DFT results

Compound  Symmetry  Case  Method  Calculated band gap [eV]  expt.
NbWS4  P-6m2  -  optB88-vdW  0.0  -
KCrAs2S7  C2  +2.4% biaxial strain in the (001) plane  HSE06 hybrid DFT  2.0  -
h-BN  -  -  LDA+SOC  3.4  band gap 6.4 eV (hexagonal, approximate)
ScInAl2N4  P3m1  -  r2SCAN meta-GGA  2.0  -
BaSrSn2Se6  Imm2  -  HSEsol  0.2  -
SnCdSe2  -  two-dimensional structure  HSE06 hybrid DFT  1.4  -
Mg3Ag13  P4mm  -1% (001) biaxial strain  DFT (PBEsol)  0.0  -
LaAgSb2  P4/nmm  -2.4% (100) biaxial strain  r2SCAN meta-GGA  0.0  unstrained LaAgSb2 (P4/nmm): band gap 0 eV (a metal, no gap)
HfSiTe  P4/nmm  -3% uniaxial strain along [110]  DFT-LDA  0.0  -
W2MoSi6  C222  -1.2% (010) biaxial strain  HSEsol  0.3  -
Mn2IrPd  P4/mmm  -  optB86b-vdW  0.0  -
PbZn4Se5  I4/mmm  external pressure of 3 GPa  vdW-DF2  0.0  -
SnGeO4  Pmn21  uniaxial strain ε = +4.5% along [100]  GLLB-SC  2.6  -
Ti2CN  Cmmm  +3.6% shear strain between [001] and [100]  r2SCAN+rVV10  0.0  -
w-AlN  -  -  DFT (PBE)  4.1  band gap 6.2 eV (wurtzite, 298 K)
Pd2InGe  Pmn21  -  DFT-LDA  0.0  -
BiSbO2Te2  Cmmm  at 1.5 GPa  PBE+D4  0.0  -
Ga8PAs7  Pm  -  HSE06 hybrid DFT  1.2  -
scheelite-type LuVO4  I41/a  -  HSE06 hybrid DFT  4.1  LuVO4 (I41/amd): band gap 3.87 eV (luminescence excitation spectra)
In2Ge2O5  P-3m1  -  HSE06@PBE  1.1  -
SnSiC2  P3m1  on the lattice of PbSiC2  DFT (PBEsol)  1.0  -
VBiAl2O6  R3  -  DFT (PBEsol)  0.0  -
SnC7  P-43m  -  DFT (PBE)  1.4  -
monoclinic BaBiO3  C2/m  +1% uniaxial strain along [010]  rSCAN  0.3  -